Simulation summary

At the PET-OMAD-S+D3(BJ) (machine-learned potential) level, tetragonal ordered Hf0.5Ti0.5O2 [I-4m2, tetragonal] (at a pressure of 15 GPa) shows a volume of 11.5 Å³ per atom.
At the SevenNet-0 (machine-learned potential) level, tetragonal ZnMn3F8 [P-42m, tetragonal] ([001] axis strained uniaxially by -2.4%) shows an energy relative to the unstrained cell of 2.326 meV/atom and a uniaxial stress, positive in tension of -2.608 GPa.
According to GLLB-SC, tetragonal Li3PS4 [I-42m, tetragonal] (ε_biax = +0.75% in the (110) plane) (remark: doubtful) has a hole mass (harmonic mean over directions) of 1.668 m_e.
According to GGA-PBE, monoclinic NaSb2 [C2/m, monoclinic] has a calculated band gap of 0.00 eV.
At the HSE06+D3(BJ)-ATM level, orthorhombic Zn2MgTe3 [Imm2, orthorhombic] (ε_biax = +1% in the (001) plane) shows a calculated band gap of 2.42 eV.
At the GGA-PBEsol level, trigonal Al2InSb3 [P3m1, trigonal] (at a pressure of 1.5 GPa) shows a change in volume of -2.772 %.
At the GGA-PBEsol level, trigonal Mo2Nb [P-3m1, trigonal] shows a formation energy of -0.09 eV per atom.
At the TPSS level, monoclinic GaBNP [Cm, monoclinic] shows a density of states within about 0.2 eV of the Fermi level of 0.136 states/eV per atom.
In the lab, In (face-centered tetragonal, I4/mmm) shows a Young's modulus of 11 GPa (298 K). In the lab, In (face-centred tetragonal, I4/mmm) shows a shear modulus of 3.73 GPa. At the GGA-PBE level, fcc In shows a density of states within about 0.2 eV of the Fermi level of 0.478 states/eV per atom, a mean Fermi velocity of 13.81 10⁵ m/s, a shear modulus (Hill average) of 3.03 GPa, a Young's modulus (Hill average) of 8.82 GPa, an elastic constant C11 of 35.90 GPa and an elastic constant C12 of 35.07 GPa.
According to rVV10, CoPbH3 [Cmcm] (at 2 GPa) has a longest distance from Co to its first shell of neighbours of 1.644 Å and a change in volume of -4.901 %.
At the GGA-PBEsol level, rhombohedral Zr5CN4 [R-3m, rhombohedral] (at a pressure of 4 GPa) shows a density of states within about 0.2 eV of the Fermi level of 0.321 states/eV per atom.
When AuCs (Pm-3m) at ambient pressure is measured, the volume is 38.71 Å³/atom (diffraction). According to PET-OMAD-S+D3(BJ) (machine-learned potential), CsCl-type AuCs [Pm-3m, cubic] (at a pressure of 4 GPa) has a volume of 28.3 Å³ per atom.
According to WC, GeSiS4 [I-4] has a volume of 22.6 Å³ per atom.
According to r²SCAN, trigonal CoZnAgF6 [P-31c, trigonal] has a largest spin moment on one atom of 2.980 μB.
At the DFT-LDA level, cubic TiRuLa2O6 [Fm-3m, cubic] (keeping the La2RuAlO6 lattice) shows a mean distance to the nearest neighbour of 2.045 Å and a mean distance from the Ti site to its 6 nearest neighbours of 1.874 Å.
According to r²SCAN, orthorhombic CoMn2 [Fmmm, orthorhombic] has a net magnetic moment of 1.69 μB per atom.
At the GGA-PBE level, orthorhombic Cr6BC3 [Amm2, orthorhombic] shows a largest spin moment on one atom of 0.000 μB.
Experimentally, W2B (I4/mcm) has a band gap of 0 eV (a metal, no gap). According to revTPSS, W2B [I4/mcm] has a calculated band gap of 0.00 eV.
At the B3LYP level, orthorhombic ordered AlP0.75As0.25 [Amm2, orthorhombic] (keeping the Al4P3Sb lattice) shows a calculated smallest direct gap of 3.067 eV.
At the PBEsol+D4 level, hexagonal Na3Sb [P63/mmc, hexagonal] shows a lowest optical phonon at the zone centre (negative if imaginary) of 45.01 cm⁻¹.
At the Tersoff (force field) level, cubic ordered Ge0.125Si0.875 [P-43m, cubic] ([111] axis strained uniaxially by +2%) shows a volume of 20.6 Å³ per atom.
At the HSE06@PBE level, tetragonal Al2GaYN4 [P-42m, tetragonal] shows a calculated band gap of 3.07 eV.
According to DFT-LDA, rhombohedral ScSb3Se4Te2 [R3m, rhombohedral] (ε_biax = +1% in the (0001) plane) has a volume of 27.0 Å³ per atom.
At the DFT-LDA level, Au4NCl [I-4m2] (at 16 GPa) shows a volume of 15.9 Å³ per atom.